Computed values

When Li2TaNbO6 [R3] (+2.4% uniaxial strain along [0001]) is calculated with DFT (PBEsol), the volume is 10.6 Å³/atom.
We ran rSCAN on trigonal LaO3Sc [P3m1, trigonal] and found that its hole mass (harmonic mean over directions) is 1.914 m_e.
We ran PET-MAD-S 1.6 (machine-learned potential) on tetragonal S5SnZn4 [I-4m2, tetragonal] and found that its formation energy is -0.80 eV/atom.
We ran DFT (r2SCAN) on monoclinic CoO8Ta2Zn2 [C2/c, monoclinic] and found that its computed gap between filled and empty bands at the mesh's k-points, which can be wider than the band gap (0 if under 0.1 eV) is 1.62 eV.
We ran DFT (r2SCAN) on orthorhombic tridymite (O2Si) [C222_1, orthorhombic] ((001)-plane biaxial strain: -2%) and found that its computed band gap is 6.39 eV. Experimentally, unstrained O2Si (phase not stated) has a band gap of 8.6 eV (bulk).
We ran DFT (PBEsol) on O2Ti(B) (under uniaxial strain of -3% in the [010] direction) and found that its electron effective mass is 1.93 m_e. Experiment gives unstrained TiO2 (anatase, I41/amd) an electron mass of 1 m_e (approximate).
We ran vdW-DF-C09 on monoclinic ordered WS1.5Se0.5 [Cm, monoclinic] (under uniaxial strain of -1% in the [010] direction) and found that its computed smallest direct gap is 1.533 eV.
When rhombohedral ordered Cd0.4Zn0.6S0.6Se0.4 [R3m, rhombohedral] (under uniaxial strain of +3% in the [0001] direction) is calculated with DFT (LDA), the computed band gap is 1.14 eV.
When cubic IrNiSi [F-43m, cubic] (at the lattice parameters of CoNiSi) is calculated with SevenNet-l3i5 (machine-learned potential), the elastic constant C11 is 520.0 GPa, the elastic constant C12 is 474.9 GPa and the elastic constant C44 is -5.91 GPa.
We ran DFT (PBEsol) on monoclinic AsSSe2Tl3 [Cm, monoclinic] and found that its computed smallest direct gap is 0.320 eV.
When monoclinic ordered CoGe0.125Si0.875 [Cm, monoclinic] is calculated with DFT (LDA), the magnetic moment is 0.01 μB/atom.
We ran DFT (LDA) on TiSi [Cmmm] (+2% uniaxial strain along [100]) and found that its volume is 13.8 Å³/atom.
When D022 Ga3Ta ((001)-plane biaxial strain: +2%, cell clamped out of plane) is calculated with MS2, the density of states within about 0.2 eV of the Fermi level is 0.221 states/eV per atom.
When monoclinic LaO8Ta2Y [P2, monoclinic] (shear strain of +1.5% between the [010] and [100] directions) is calculated with DFT (PBE), the hole mass (harmonic mean over directions) is 2.342 m_e, the energy relative to the unstrained cell is 0.537 meV/atom and the shear stress is 0.854 GPa.
When rhombohedral ordered Na0.5Li0.5BiO3 [R3, rhombohedral] is calculated with DFT (r2SCAN), the electron effective mass is 0.57 m_e.
When 14H-CSi is calculated with DFT (PBE) (remark: without LO-TO splitting), the highest zone-center phonon is 922 cm-1. Experimentally, CSi (3-layer polytype, F-43m) has a highest zone-centre phonon of 795 cm⁻¹ (Raman).